GFN1-xTB (tight binding) run on Co₃NiSi₈ (C2/m, monoclinic), ε_biax = +1.5% in the (100) plane finished: volume = 14.1 A^3/atom
DFT-PBE run on N₂TiZr (P4/mmm, tetragonal), ε_biax = -2.4% in the (001) plane finished: volume = 10.6 A^3/atom
DFT-r2SCAN run on CoNiPt₂Si₂ (R3m, rhombohedral), under 20 GPa pressure finished: density of states N(E) averaged over approximately EF ± 0.2 eV = 0.281 states/eV per atom
TPSS run on AsMg₆Sb₃ (R-3m, rhombohedral), under 1 GPa pressure finished: volume = 27.3 A^3/atom
DFT-PBEsol run on Ga12P6As3BiSb2 (P1), on the lattice of In12P6As3BiSb2 finished: calculated band gap Eg = 0.00 eV
SevenNet-0 (machine-learned potential) run on GeN₈SiSn₂Zn₄ (P1, triclinic), ε_biax = -3% in the (001) plane finished: volume = 12.2 A^3/atom
PET-OMAD-S (machine-learned potential) run on Ge3Si3N8 (Cc), +2% biaxial strain in the (100) plane finished: volume = 11.8 A^3/atom
DFT-PBE run on MnCd3O4 (Pm-3m) (remark: not the ground state) finished: D(EF) = 0.113 states/eV per atom, DOS spin polarization near EF = 86.30 %, largest single-site spin moment (m_max) = 4.466 μB
GW (G0W0@PBEsol) run on HfO₄Zr (P-4m2, tetragonal) finished: calculated Eg^dir = 6.110 eV
DFT-PBE run on O₃RuSr (I4/mcm, tetragonal), ε_biax = -1.2% in the (001) plane finished: net magnetization = 0.38 μB per atom; vs observed: unstrained O3RuSr (orthorhombic distorted perovskite (GdFeO3 type), Pnma): saturation moment per atom = 0.28 μB (high-field magnetization)
DFT-PBE run on B₃CCrHo (Pbam, orthorhombic) finished: E_f = -0.48 eV atom⁻¹
PBE+D3(BJ) run on 2H-I₂Pb, ε_biax = -2.25% in the (0001) plane finished: strain perpendicular to the (0001) plane = 2.201 %
DFT-PBE run on AsIn₄P₃ (P-4m2, tetragonal) finished: volume = 27.2 A^3/atom
CHGNet 0.3.0 (machine-learned potential) run on CdSe₂Zn (P3m1, trigonal), sheared by +3% between the [1-100] and [0001] axes finished: E_strain = 0.055 meV atom⁻¹, stress in shear = 0.070 GPa
HSE06@PBE run on Al₂AsP (R3m, rhombohedral), ε_biax = +1.5% in the (0001) plane finished: calculated Eg^dir = 2.656 eV
DFT-r2SCAN run on Cu₈O₃S (P-42m, tetragonal) finished: calculated Eg^dir = 0.955 eV